Within HSE06+D3(BJ), C11H17NO3 in P1 (at 2 GPa) is found to have a volume of 7.5 Å³ per atom. In experiments on C11H17NO3 (P1) at ambient pressure, the volume is 8.79 Å³/atom (150 K, diffraction).
Within LAK, NbCo2Ag in Fm-3m is found to have a volume of 14.2 Å³ per atom.
Within PET-OMAD-S (machine-learned potential), Nb7C2N5 in Immm (+2% biaxial strain in the (010) plane) is found to have a volume of 11.0 Å³ per atom.
HgSnSeTe in P63mc was studied in DFT-LDA, where its volume equals 30.4 Å³ per atom.